Computed values

monoclinic AuCl3 (auric chloride) (space group P21/c, No. 14), pressurized to 2 GPa by r²SCAN+D3(BJ) => V/N 23.3 A^3/atom; vs expt.: AuCl3 (P21/c) at ambient pressure: volume = 26.81 Å³/atom (diffraction)
tetragonal Ag4TeS5 (space group I4/m, No. 87), pressurized to 7.5 GPa by HSE => computed E_gap 0.00 eV
Pb4Al6O12Te (space group I-43m) by MACE-MPA-0 (machine-learned potential) => formation energy -2.43 eV/atom
monoclinic Sn2CdPbS4 (space group P2/m, No. 10) by PET-OMAD-S (machine-learned potential) => lowest Γ-point phonon frequency excluding acoustic modes (imaginary reported as negative) 42.08 cm⁻¹
Hg2Mn2SeTe3 (space group P3m1) by PET-OMat-S (machine-learned potential) => shear modulus (VRH average) 11.70 GPa, Young's modulus (Voigt–Reuss–Hill average) 31.63 GPa, elastic constant C11 51.84 GPa, elastic constant C12 30.33 GPa, elastic constant C13 24.87 GPa, elastic constant C33 57.26 GPa
monoclinic Au3Cu5Co2Fe2 (space group Cm, No. 8), -1.5% (001) biaxial strain by HSE => D(E) averaged from about 0.4 eV below to about 0.4 eV above E_F 0.266 states/eV per atom, spin polarization near E_F -15.05 %, max. atomic spin moment m_s 3.242 μ_B
tetragonal In5IrYb (space group P4/mmm, No. 123) by r²SCAN => density ρ 9.753 g/cc, average nearest-neighbor distance ⟨d_NN⟩ 2.889 Å, lattice constant a 4.644 Å, c 7.414 Å, avg. NN distance at the Ir site (8 neighbors) 2.761 Å; vs expt.: a = 4.62, c = 7.402 Å (diffraction)
hexagonal Al3CoTi2 (space group P63/mmc, No. 194) by GGA-PBEsol => formation energy -0.43 eV/atom